At the HSE level, cubic Rb2AgTbCl6 [No. 225] (remark: 4f levels left out) shows a theoretical minimum direct band gap of 5.58 eV and a theoretical band gap including spin-orbit coupling of 5.02 eV.
According to r²SCAN, thorite (thorium orthosilicate) has a theoretical minimum direct band gap of 5.68 eV.
At the r2SCAN+U level, stoiberite (Cu5V2O10) shows a theoretical minimum direct band gap of 0.84 eV.
At the HSE level, rhombohedral RbYO2 [No. 166] shows a theoretical minimum direct band gap of 5.34 eV.
According to HSE, AgCuZnSiTe4 [I-4] (no spin) has a theoretical minimum direct band gap of 1.46 eV and a mass per unit volume of 5.64 g/cc.
At the r2SCANh level, Co3O2(BO3) ludwigite shows a theoretical minimum direct band gap of 2.34 eV, a mass per unit volume of 5.45 g/cc and a decomposition energy (negative if stable) of 33 meV per atom.
At the HSE level, tetragonal CaAgF4 [No. 140] shows a theoretical minimum direct band gap of 3.22 eV and a theoretical band gap including spin-orbit coupling of 3.16 eV.
At the HSE level, tetragonal TlGaSi2O6 [No. 88] shows a theoretical minimum direct band gap of 5.83 eV and a theoretical band gap including spin-orbit coupling of 5.55 eV.
At the r2SCANh level, trigonal GaSiO3 [No. 162] shows a theoretical minimum direct band gap of 5.46 eV, a theoretical band gap including spin-orbit coupling of 5.47 eV, a mass per unit volume of 4.27 g/cc and a decomposition energy (negative if stable) of 56 meV per atom.
At the r²SCAN level, orthorhombic CaAgVO4 [No. 62] shows a theoretical minimum direct band gap of 2.72 eV.
According to HSE, Sm2(CN2)3 [C2/m] (remark: 4f levels left out) has a theoretical minimum direct band gap of 3.73 eV.
At the HSE level, orthorhombic AlSnF5 [No. 71] shows a theoretical minimum direct band gap of 5.40 eV.
At the HSE06+D3 level, trigonal molybdenum sulfoselenide (MoSeS) [No. 164] shows a theoretical minimum direct band gap of 2.17 eV, a mass per unit volume of 6.41 g/cc and a decomposition energy (negative if stable) of 20 meV per atom.
According to HSE, tetragonal CuBe2GaSe4 [No. 121] has a theoretical minimum direct band gap of 2.82 eV.
According to r2SCANh, monoclinic PbTi2O6 [No. 12] has a theoretical minimum direct band gap of 2.48 eV, a theoretical band gap including spin-orbit coupling of 2.23 eV, a mass per unit volume of 6.18 g/cc and a decomposition energy (negative if stable) of 20 meV per atom.
At the HSE level, Mg3CdS4 [Pmn21] shows a theoretical minimum direct band gap of 3.89 eV.
According to r2SCAN+U, monoclinic SrMn(SeO3)2 [No. 14] has a theoretical minimum direct band gap of 3.89 eV.
At the HSE level, trigonal ordered Cd0.25Zn0.75O [No. 156] shows a theoretical minimum direct band gap of 1.75 eV, a mass per unit volume of 5.97 g/cc and a decomposition energy (negative if stable) of 42 meV per atom. When Cd0.25Zn0.75O (alloy, P63mc) is measured, the band gap is 2.46 eV (film, near-band-edge luminescence).
At the HSE level, scandium orthoaluminate perovskite [No. 62] shows a theoretical minimum direct band gap of 6.75 eV.
At the HSE level, monoclinic BeSnAsP [No. 9] shows a theoretical minimum direct band gap of 1.52 eV.
At the HSE level, CsHgScTe3 [Cmcm] shows a theoretical minimum direct band gap of 1.50 eV and a theoretical band gap including spin-orbit coupling of 1.24 eV.
According to HSE, rhombohedral NaAcS2 [No. 166] has a theoretical minimum direct band gap of 4.01 eV.
At the HSE level, Gd5Ru2O12 [C2/m] shows a theoretical minimum direct band gap of 2.11 eV.
At the HSE06+D3 level, trigonal Bi2Sn2Te5 [No. 164] shows a theoretical minimum direct band gap of 0.48 eV, a mass per unit volume of 7.59 g/cc and a decomposition energy (negative if stable) of 0 meV per atom.
At the HSE level, wurtzite gallium(III) arsenide [No. 186] shows a theoretical minimum direct band gap of 1.29 eV, a mass per unit volume of 5.24 g/cc and a decomposition energy (negative if stable) of 11 meV per atom. Measurements on GaAs (F-43m) find a band gap of 1.35 eV (direct). Measurements on GaAs (zincblende, F-43m) find a density of 5.32 g/cm³ (300 K).
At the HSE level, orthorhombic potassium monophosphide (KP) [No. 19] shows a theoretical minimum direct band gap of 1.76 eV, a mass per unit volume of 2.06 g/cc and a decomposition energy (negative if stable) of -21 meV per atom.
According to HSE, monoclinic Li2ErCuBr6 [No. 5] (remark: 4f levels left out) has a theoretical minimum direct band gap of 4.45 eV and a theoretical band gap including spin-orbit coupling of 4.14 eV.
According to HSE, monoclinic Ag4CdGe2S7 [No. 9] has a theoretical minimum direct band gap of 1.95 eV.
At the HSE level, tetragonal SrAgTeF [No. 129] shows a theoretical minimum direct band gap of 2.29 eV.
According to HSE, orthorhombic BaLaCuSe3 [No. 62] has a theoretical minimum direct band gap of 1.94 eV.
At the r²SCAN level, monoclinic CaYAlSiO6 [No. 7] shows a theoretical minimum direct band gap of 5.74 eV.
At the HSE level, trigonal scandium tellurate (Sc2TeO6) [No. 150] shows a theoretical minimum direct band gap of 5.07 eV and a theoretical band gap including spin-orbit coupling of 4.97 eV.